Task: estimate the GGA-PBE result for Y3Fe13Si2 (P6/mmm).
Answer: formation energy -0.2 eV/atom

Q: What does r²SCAN give for β-tridymite SiO2 (P63/mmc) (+0.8% biaxial strain in the (10-10) plane)?
A: The electron effective mass is 0.60 m_e.
In experiments on SiO2 (amorphous), the electron mass is 0.5 m_e (film, tunnelling effective mass, thermally grown thin oxide, Fowler-Nordheim tunnelling).

Q: What does GGA-PBE give for ordered Ge0.75Si0.25 (P3m1) ((0001) biaxial strain, ε_∥ = -4.5%, ε_⊥ = 0)?
A: The mean distance to the nearest neighbour is 2.371 Å, the shortest distance from Ge to its first shell of neighbours is 2.358 Å and the longest distance from Ge to its first shell of neighbours is 2.449 Å.

Q: What does r²SCAN give for TiRuO4 (P-421m) (-1% biaxial strain in the (100) plane)?
A: The lattice constant c is 5.854 Å, the density is 5.662 g/cm³, the mean distance to the nearest neighbour is 1.931 Å, the shortest distance from Ru to its first shell of neighbours is 1.930 Å, the longest distance from Ru to its first shell of neighbours is 2.010 Å and the strain normal to the (100) plane is 1.360 %.

Q: What does WC give for NiPt6Ga (P4/mmm)?
A: The magnetic moment is 0.0 μB/atom.

Q: What does SevenNet-0 (machine-learned potential) give for tetranickel nitride (P-43m)?
A: The volume is 11 Å³/atom.

Q: What does GGA-PBE give for KLaHf2O6 (Amm2)?
A: The lattice constant a is 8.299 Å, the lattice constant b is 5.811 Å, the lattice constant c is 5.848 Å, the density is 7.430 g/cm³ and the mean distance to the nearest neighbour is 2.192 Å.

Task: estimate the GGA-PBEsol result for ordered Hf0.75Ti0.25O2 (Immm) (uniaxial strain ∥ [100]: -3%).
Answer: volume 12 Å³/atom

Task: estimate the GGA-PBE result for a sheet of HfSnS2Se2 (+1.5% uniaxial strain along a shortest lattice vector, other dimensions held).
Answer: mean distance to the nearest neighbour 2.597 Å, height between the outermost atoms 3.068 Å, shortest distance from Sn to its first shell of neighbours 2.635 Å and longest distance from Sn to its first shell of neighbours 2.799 Å

Q: What does GGA-PBE give for MgMnSe2 (Cm)?
A: The lattice constant a is 15.49 Å, the lattice constant b is 4.233 Å, the lattice constant c is 9.981 Å, the density is 3.735 g/cm³, the mean distance to the nearest neighbour is 2.562 Å and the β of the conventional cell is 104.9 °.

Task: estimate the LDA (VWN) result for FeCoMnNi (Pmmm).
Answer: calculated band gap 0.0 eV

Task: estimate the Stillinger-Weber (force field) result for ordered Hg0.5Zn0.5Se0.25Te0.75 (R3m).
Answer: lowest optical phonon at the zone centre (negative if imaginary) 31.49 cm⁻¹

Task: estimate the GGA-PBE result for defect chalcopyrite CdGa2Se4 (I-4) (-0.75% biaxial strain in the (110) plane).
Answer: electron effective mass 0.14 m_e
Experiment gives unstrained CdGa2Se4 (I-4) an electron mass of 0.14 m_e (single crystal, 13 K, analysis of measured exciton spectra).

Q: What does GGA-PBE give for SrPbTiSnO6 (R3m) (uniaxial strain ∥ [0001]: +0.75%)?
A: The lattice constant a is 5.692 Å, the lattice constant c is 14.18 Å, the density is 6.982 g/cm³, the mean distance to the nearest neighbour is 2.131 Å, the shortest distance from Sr to its first shell of neighbours is 2.796 Å and the longest distance from Sr to its first shell of neighbours is 2.959 Å.

Task: estimate the PBE+U result for Rb4Fe3O6 (C2/m).
Answer: largest spin moment on one atom 3.460 μB

Q: What does GFN1-xTB (tight binding) give for CoNi3Si8 (C2/m) (uniaxial strain ∥ [010]: +1%)?
A: The energy relative to the unstrained cell is 0.283 meV/atom and the uniaxial stress, positive in tension is 0.608 GPa.

Q: What does GGA-PBEsol give for t-hafnium(IV) oxide (uniaxial strain ∥ [001]: -1%)?
A: The lattice constant a is 3.569 Å, the lattice constant c is 5.093 Å, the density is 10.78 g/cm³, the mean distance to the nearest neighbour is 2.071 Å, the shortest distance from Hf to its first shell of neighbours is 2.071 Å and the longest distance from Hf to its first shell of neighbours is 2.071 Å.
In the lab, unstrained HfO2 (tetragonal, P42/nmc) shows a density of 10 g/cm³.

Task: estimate the GGA-PBEsol result for ScGaAlN3 (Imm2).
Answer: formation energy -1.1 eV/atom

Task: estimate the PET-OMAD-S (machine-learned potential) result for In2Ga2N3Sb (Amm2).
Answer: bulk modulus 79 GPa

Task: estimate the GGA-PBE result for ordered Sn0.125Si0.875C (Pm) (+4.5% [010]/[001] shear strain).
Answer: mean distance to the nearest neighbour 1.899 Å, shortest distance from C to its first shell of neighbours 1.828 Å and longest distance from C to its first shell of neighbours 2.138 Å

Q: What does MACE-MPA-0 (machine-learned potential) give for ErCoAuB2 (I-4m2)?
A: The volume is 13 Å³/atom.

Q: What does MACE-MPA-0 (machine-learned potential) give for Mg3SbBi (P3m1) (biaxially strained by +0.8% in the (0001) plane)?
A: The lowest optical phonon at the zone centre (negative if imaginary) is 54.58 cm⁻¹.

Task: estimate the PET-OMAD-S (machine-learned potential) result for a sheet of tungsten(IV) sulfide.
Answer: lowest optical phonon at the zone centre (negative if imaginary) 276.0 cm⁻¹

Q: What does GGA-PBE give for lead(II) titanate (Pm-3m) (lattice parameters set to PbHfO3 values)?
A: The mean distance to the nearest neighbour is 2.255 Å and the mean distance from the Ti site to its 6 nearest neighbours is 2.082 Å.